{"compound": "Ba5Se4Te", "space_group": "I4/m", "method": "GGA-PBEsol", "remark": "doubtful", "average electron effective mass [m0]": 0.39}
{"compound": "cubic PoO2 (polonium dioxide)", "space_group": "Fm-3m", "system": "+1% biaxial strain in the (001) plane", "method": "PET-MAD-S 1.6+D3(BJ) (machine-learned potential)", "lowest optical phonon frequency at Γ (imaginary shown as negative) [1/cm]": -84.81}
{"compound": "Pb3SnSe4", "space_group": "C2/m", "method": "r²SCAN+rVV10", "calculated band gap [eV]": 0.24}
{"compound": "trigonal Co2In3", "space_group": "P-3m1", "method": "WC", "magnetic moment per atom [μB/atom]": 0.13}
{"compound": "tetragonal Ba2SrZn", "space_group": "P4/mmm", "method": "PET-MAD-S 1.6 (machine-learned potential)", "K_0 [GPa]": 13}
{"compound": "orthorhombic Rb4I3BrF4", "space_group": "Amm2", "system": "+0.5% uniaxial strain along [001]", "method": "HSE", "calculated E_g (direct) [eV]": 2.799}
{"compound": "antiperovskite Ni3ZnC", "system": "+0.8% biaxial strain in the (001) plane", "method": "r²SCAN", "density ρ [g/cm^3]": 8.014, "average distance from each atom to its closest neighbor [Å]": 2.023, "shortest Zn nearest-neighbour distance [Å]": 2.642, "largest Zn–ligand distance in the first coordination shell [Å]": 2.660, "lattice strain perpendicular to the (001) planes [%]": -0.545}
{"compound": "orthorhombic CrNiIrPt", "space_group": "Pmmm", "method": "HISS", "remark": "doubtful; without LO-TO splitting", "highest phonon wavenumber at q = 0 (without LO–TO splitting) [1/cm]": 258}
{"compound": "hexagonal HfZnNiAl", "space_group": "P63mc", "method": "GGA-PBEsol", "K_0 [GPa]": 143}
{"compound": "cubic Mn2CoGa", "space_group": "F-43m", "system": "+1.6% biaxial strain in the (111) plane", "method": "GGA-PBEsol", "remark": "doubtful", "magnetic moment per atom [μB/atom]": 0.50, "experiment": "unstrained Mn2CoGa (F-43m): saturation moment per atom 0.525 μB (5 K, magnetometry)"}
{"compound": "rhombohedral Mg4RhPd2Au", "space_group": "R-3m", "system": "+2% uniaxial strain along [0001]", "method": "PET-MAD-S 1.6 (machine-learned potential)", "V/N [Å3/atom]": 15.9}
{"compound": "orthorhombic Al4PtNi", "space_group": "Cmmm", "method": "GGA-PBEsol", "remark": "without LO-TO splitting", "highest phonon wavenumber at q = 0 (without LO–TO splitting) [1/cm]": 334}
{"compound": "hexagonal Mg3PtAl3Ge2", "space_group": "P-62m", "method": "r²SCAN", "E_f [eV/atom]": -0.50}
{"compound": "Mg2Sb3As", "space_group": "C2", "method": "DFT-LDA", "V/N [Å3/atom]": 28.0}
{"compound": "rhombohedral In2S3 (indium(III) sulfide)", "space_group": "R-3m", "method": "rVV10", "remark": "doubtful: it relaxed to a cell whose proportions differ from the given one's by over 8%; without LO-TO splitting", "highest phonon wavenumber at q = 0 (without LO–TO splitting) [1/cm]": 274, "experiment": "In2S3 (beta, I41/amd): highest zone-centre phonon 368 cm⁻¹ (300 K, Raman)"}
{"compound": "orthorhombic SnGe2SiO8", "space_group": "Cmmm", "method": "r²SCAN", "E_f [eV/atom]": -2.07}